First-principles data

The (1 1 0) surface plane of BaSrBiCl in P4/mmm (film 13.2 angstroms in thickness) was studied in PBEsol, where its ionization energy equals 3.29 eV.
Within LDA, InGaSe2 in P-3m1 (remark: doubtful: it includes the strain energy of another functional's geometry) is found to have a formation energy of -0.50 eV per atom.
Within PBE, Mg3Cd in P6_3/mmc is found to have a lattice constant a of 6.299 Å, a lattice constant c of 5.096 Å, a density of 3.514 g/cm³, a mean distance to the nearest neighbour of 3.124 Å and a shortest distance between two atoms of 3.124 Å. In the lab, it shows a = 6.28, c = 5.08 Å (DO19).
Na2TaNbO6 in R3 was studied in PBEsol (remark: doubtful), where its hole mass (harmonic mean over directions) equals 4.707 m_e.
The (11-20) surface plane of InAl2P3 in P3m1 (film 5.9 angstroms in thickness) was studied in HSEsol, where its calculated band gap equals 1.20 eV.
Within LDA, the (110) surface of L10 NiFe in P4/mmm (8.7 Å film) is found to have a magnetic moment of 1.62 μB per atom.
Substitutional silicon on the scandium site (next to 1 Sb, 1 Sc and 7 Te) in Sc2Sb2SeTe5 in Cm (1/6 substitution) was studied in r²SCAN (remark: doubtful: it includes the strain energy of another functional's geometry), where its substitution energy equals 2.55 eV.
PtIrSi2 in Pmn2_1 was studied in revPBE, where its density of states within about 0.4 eV of the Fermi level equals 0.150 states/eV per atom.
Substitutional indium on the tin site (next to 2 Au and 4 Cu) in AuCu3Sn4 in P2/m (1/16 substitution) was studied in r²SCAN (remark: doubtful: it includes the strain energy of another functional's geometry), where its substitution energy equals -0.21 eV.
WSSe in P-3m1 was studied in GLLB-SC, where its calculated smallest direct gap equals 2.004 eV. Experiment gives WSSe (alloy, P63/mmc) an optical gap of 1.77 eV (1 layer, micro-photoluminescence peak).
Substitutional bismuth on the hafnium site in HfTaTe4 in P-3m1 (1/4 substitution) was studied in rev-vdW-DF2, where its density of states within about 0.4 eV of the Fermi level equals 0.486 states/eV per atom.
Within rev-vdW-DF2, the (11-20) surface plane of Pb3S2Se in P-3m1 (film 8.4 angstroms in thickness) is found to have an ionization energy of 4.59 eV.